Simulation summary

MACE-MPA-0 (machine-learned potential) predicts that Mg2CuInSe4 (Cm) has an energy of formation of -0.8 eV per atom.
v2-sregTM gives orthorhombic Al$_6$NP$_5$ (Pmm2) a mean electron mass of 0.27 electron masses.
DFT-PBEsol predicts that monoclinic Rb$_2$LaBiSe$_4$ (P2/m) has a volume of 32 Å³ per atom.
MACE-MPA-0 (machine-learned potential) predicts that orthorhombic Zr$_6$Mn$_2$FeRh$_3$ (Cmmm) has an energy of formation of -0.5 eV per atom.
r2SCAN+D3(BJ) predicts that orthorhombic PtH$_2$Br$_2$ (Cmmm) has an energy of formation of 0.0 eV per atom.
r2SCAN+D4 predicts that CsK3Au2BiSb (Pm) has a computed band gap of 1.1 eV.
HSEsol gives trigonal ordered InP$_{0.5}$As$_{0.5}$ (P3m1) a computed smallest direct gap of 0.716 eV.
HISS predicts that orthorhombic YZrIr$_2$Al (F222) has a density of states within about 0.4 eV of the Fermi level of 0.492 states/eV per atom.
DFT (r2SCAN) predicts that 2H-ScCuO$_2$ (P6$_3$/mmc) (uniaxially strained by +2% along [0001]) has a static permittivity of 13.
SevenNet-l3i5 (machine-learned potential) predicts that tetragonal LiAg$_4$Cl$_5$ (I4/m) has a bulk modulus of 38 GPa.
DFT (LDA) predicts that orthorhombic W$_2$Co$_3$Al (Cmmm) has a density of states within about 0.2 eV of the Fermi level of 0.748 states/eV per atom.
DFT (r2SCAN) predicts that orthorhombic CuSi (Immm) has a longest distance from Cu to its first shell of neighbours of 2.759 Å.
Experiment gives unstrained BaAl2O4 (P63) a band gap of 5.8 eV (approximate). hybrid DFT (HSE06) gives monoclinic BaAl$_2$O$_4$ (C2) (uniaxially strained by -1.2% along [001]) a computed band gap of 5.7 eV.
vdW-DF-cx gives rhombohedral SrAg$_2$Zn (R3m) a density of states within about 0.2 eV of the Fermi level of 0.418 states/eV per atom and a mean Fermi velocity of 7.810 10⁵ m/s.
r2SCAN-L gives monoclinic Sr$_4$GeTeI$_2$ (P2/m) (uniaxially strained by -3% along [100]) an energy relative to the unstrained cell of 4.873 meV/atom and a uniaxial stress, positive in tension of -1.208 GPa.
hybrid DFT (HSE06) predicts that monoclinic Sc$_2$NbVO$_7$ (Cm) has a hole mass (harmonic mean over directions) of 3.039 m_e, a shear modulus (Hill average) of 49.44 GPa, a Young's modulus (Hill average) of 132.2 GPa, a highest zone-centre vibration of the computed cell of 943.0 cm⁻¹, a largest spin moment on one atom of 1.544 μB and a Poisson's ratio (Hill average) of 0.338.
In the lab, unstrained Ga2O3 (C2/m) shows a volume of 10.44 Å³/atom (273 K, diffraction). DFT-PBEsol gives corundum-type Ga$_2$O$_3$ ((10$\bar{1}$0) in-plane biaxial strain of -2.4%) a volume of 9 Å³ per atom.
WC predicts that Ti3N (Cmmm) has a density of states within about 0.2 eV of the Fermi level of 0.626 states/eV per atom and a mean Fermi velocity of 2.793 10⁵ m/s.
DFT-PBEsol predicts that orthorhombic MgZnGeO$_4$ (Cmc2$_1$) has a volume of 10 Å³ per atom.
DFT (r2SCAN) gives tetragonal ordered Cs$_{1.5}$Rb$_{0.5}$Te (P$\bar{4}$m2) ((001) in-plane biaxial strain of +0.75%) a lowest optical phonon at the zone centre (negative if imaginary) of 37.05 cm⁻¹, a mean electronic relative permittivity of 3.265, a long-wavelength refractive index (mean over directions) of 1.807 and a birefringence (extraordinary less ordinary index) of -0.003.
TPSS predicts that hexagonal TiPtSi (P6$_3$mc) has a density of states within about 0.2 eV of the Fermi level of 0.363 states/eV per atom and an energy relative to the F-43m structure of -51.13 meV/atom.
DFT (r2SCAN) predicts that CaAl2Te2Se2 (Pnc2) (on the lattice of SrAl2Te2Se2) has a computed band gap of 2.5 eV.
DFT (r2SCAN) predicts that Rh3Cd (P63/mmc) (remark: doubtful) has a density of states within about 0.2 eV of the Fermi level of 1.175 states/eV per atom.
rVV10 gives monoclinic SrK$_2$O$_2$ (C2/m) a density of 2.867 g/cm³, a mean distance to the nearest neighbour of 2.586 Å and a mean distance from K to its 3 nearest neighbours of 2.574 Å.